tetragonal Pb2SnTiO6 (P4/mmm, No. 123) was studied in SevenNet-l3i5 (machine-learned potential) (remark: without LO-TO splitting), where its ω_max(Γ) equals 702 cm⁻¹. Within DFT (PBEsol), cubic PtCuTi (F-43m, No. 216) (remark: without LO-TO splitting) is found to have an ω_max(Γ) of 238 cm⁻¹. Within SevenNet-0+D3(BJ) (machine-learned potential), cubic KNbO3 ((110) plane strained biaxially by -2.25%, remaining dimensions unchanged) (remark: without LO-TO splitting) is found to have an ω_max(Γ) of 553 cm⁻¹. Experiment gives unstrained KNbO3 (cubic, Pm-3m) a highest zone-centre phonon of 815 cm⁻¹ (1180 K, LO3 mode, IR reflectance). cubic Rb2SiF6 (Fm-3m, No. 225) was studied in DFT (PBEsol) (remark: without LO-TO splitting), where its ω_max(Γ) equals 718 cm⁻¹. In experiments on Rb2SiF6 (Fm-3m), the highest zone-centre phonon is 732 cm⁻¹ (powder, infrared absorption in Nujol mull). Within revPBE, trigonal GaBP2 (P3m1, No. 156) (remark: without LO-TO splitting) is found to have an ω_max(Γ) of 689 cm⁻¹. A sheet of MoSSe was studied in PET-OMat-S (machine-learned potential) (remark: without LO-TO splitting), where its ω_max(Γ) equals 415 cm⁻¹. orthorhombic Sn2ScTaO6 (Amm2, No. 38) was studied in MACE-MPA-0 (machine-learned potential) (remark: without LO-TO splitting), where its ω_max(Γ) equals 667 cm⁻¹. A sheet of WSSe (under an in-plane biaxial strain of +2%) was studied in Stillinger-Weber (force field) (remark: without LO-TO splitting), where its ω_max(Γ) equals 483 cm⁻¹.